Formula; Space group; Case; measured; Theory; Remark; Result
TiTaSi4; C2, monoclinic; As substituting for Si (site 1 of 4), 1 of 20 replaced; -; r²SCAN; -; density of states within about 0.4 eV of the Fermi energy 0.419 states/eV per atom
ZrHf2SiO8; Pmmm, orthorhombic; -; -; PW91; -; computed band gap 1.97 eV
CsCl-type SiRu; Pm-3m; neutral Si-on-Ru antisite, 32-atom cell, Si-rich; -; GGA-PBEsol; -; E_f 2.63 eV
potassium chloride (KCl); -; (110) surface slab, thickness ≈ 9 Å, Na substituted for the outermost K; -; GGA-PBEsol; -; ionisation energy 6.32 eV
ordered Sn0.5Ge0.5O2; I-4m2, tetragonal; (100)-oriented surface, 5.8 Å slab; -; HSE06@PBE; -; ionisation energy 7.72 eV
TaTi3Si4; Pmmm, orthorhombic; W substituting for Ti (site 2 of 3), 1 of 12 replaced; -; GGA-PBEsol; -; substitution energy E_sub 1.09 eV
HfTiO4; C2; (100) surface, 4.9 Å film; -; GGA-PBEsol; -; E_surf 0.85 J m-2
ordered PbZr0.5Ti0.5O3; Amm2, orthorhombic; -; -; GGA-PBEsol; -; formation enthalpy -2.44 eV/atom
GeC; -; neutral C-on-Ge antisite in a sheet, 32-atom cell; -; HSE06+D3(BJ); -; "computed widest band gap in the vicinity of the Fermi level 2.279 eV; computed HOMO-LUMO gap 2.279 eV"
Mg2Cd2I5Cl3; -; sheet; -; PW91; -; electron affinity (EA) 3.97 eV
CoNiSi2; Pmn21; (100) surface, 9.5 Å film; -; GGA-PBE; -; density of states within about 0.2 eV of the Fermi energy 0.445 states/eV per atom
stishovite (silica); P42/mnm, tetragonal; neutral O vacancy, 24-atom host supercell; undoped SiO2 (P42/mnm): optical gap = 8.75 eV (single crystal, 290 K, optical absorption threshold); PBE+D4; -; "computed widest band gap in the vicinity of the Fermi level 3.595 eV; computed HOMO-LUMO gap 3.595 eV"
pyrite-type SiP2; Pa-3; -; -; r²SCAN; doubtful: it includes the strain energy of another functional's geometry; formation enthalpy -0.14 eV/atom
CuPt-ordered InGaAs2; R3m; (11-20) surface, 10.4 Å film; -; HSE; -; electron affinity (EA) 3.86 eV
InGaS3; R32; -; -; GGA-PBE; -; "elastic constant C44 16.79 GPa; ν (Hill average) 0.358; speed of sound (longitudinal, polycrystalline) 4.914 km s⁻¹; polycrystalline transverse sound velocity 2.308 km s⁻¹; Θ_D (elastic) 281.4 K"
ordered Cd0.6Hg0.2Mg0.1Zn0.1Te; Pm, monoclinic; -; -; GGA-PBE; -; "crystal density 5.713 g cm⁻³; mean nearest-neighbour distance 2.824 angstrom; unit-cell edge length a 8.052 angstrom; b-axis lattice constant 4.653 angstrom; c 19.13 angstrom; angle between the a and c axes of the conventional cell 98.07 deg"
Sb2Te3; R-3m; sheet, 1 layer; -; RPBE+D3; -; electron affinity (EA) 4.01 eV
NbWS3Se; P3m1, trigonal; neutral Se-on-S antisite (site 1 of 3), 24-atom host supercell; -; DFT-LDA; doubtful; density of states within about 0.4 eV of the Fermi energy 0.391 states/eV per atom
ordered ZnS0.5Se0.5; P3m1, trigonal; (11-20)-oriented surface, 4.0 Å slab; -; HSE06+D3(BJ)-ATM; -; computed minimum vertical band gap 3.796 eV
In2B; Pnnm, orthorhombic; -; -; PBE+D4; -; density of states within about 0.2 eV of the Fermi energy 0.326 states/eV per atom
TiNiGe; Pnma, orthorhombic; (010)-oriented surface, 3.8 Å slab; -; r²SCAN; -; E_surf 2.00 J m-2
O1-nickel dioxide; P-3m1, trigonal; 2D sheet, number of layers: 2; -; rev-vdW-DF2; -; "mean nearest-neighbour distance 1.876 angstrom; vertical height h between the lowest and highest atoms 6.245 angstrom; mean interlayer distance 4.355 angstrom"
ordered Hf0.75Zr0.25O2; Amm2, orthorhombic; -; -; GGA-PBEsol; -; "unit-cell edge length a 3.570 angstrom; b-axis lattice constant 7.139 angstrom; c 10.30 angstrom"
niobium nitride (NbN); I41md, tetragonal; -; -; r²SCAN; -; computed minimum vertical band gap 0.849 eV
niobium monocarbide (NbC); -; (001) surface slab, thickness ≈ 11 Å, Ti substituted for the outermost Nb; -; GGA-PBE; -; density of states within about 0.2 eV of the Fermi energy 0.419 states/eV per atom
Sb2Se2Te; R-3m, rhombohedral; 2D sheet, number of layers: 2; -; PBE+D3(BJ); -; cleavage energy E_cl 0.44 J m-2
paratellurite (tellurium dioxide); -; P substituting for O, 1 of 16 replaced; undoped TeO2 (α, P41212): optical gap = 3.75 eV; GGA-PBE; -; "computed widest band gap in the vicinity of the Fermi level 1.149 eV; computed HOMO-LUMO gap 0.064 eV"
ordered KTa0.5Nb0.5O3; Pm, monoclinic; neutral O vacancy (site 5 of 5), 30-atom cell, μ_i = μ_i(pure element); -; GGA-PBE; doubtful: it includes the strain energy of another functional's geometry; E_f 5.65 eV
hafnium ditelluride (HfTe2); P-3m1, trigonal; neutral Hf vacancy, 27-atom host supercell; -; GGA-PBE; -; density of states within about 0.4 eV of the Fermi energy 0.376 states/eV per atom
Co2ZrSi2; Fmmm, orthorhombic; neutral Zr vacancy, biaxially strained by -1% in the (110) plane (ordered-cell indices), supercell of 25 atoms; -; GGA-PBE; -; "average outward relaxation of the first-neighbor shell around the defect -0.004 angstrom; largest displacement of a host atom 0.064 angstrom"
platinum disulfide (PtS2); P-3m1, trigonal; neutral S-on-Pt antisite, 27-atom host supercell; -; optB88-vdW; -; computed HOMO-LUMO gap 0.000 eV
TaNb2N3; P-6m2; (11-20) surface, 8.8 Å film; -; GGA-PBEsol; -; "mean nearest-neighbour distance 2.138 angstrom; geometric slab thickness excluding atomic radii 7.158 angstrom; shortest interatomic contact 2.030 angstrom"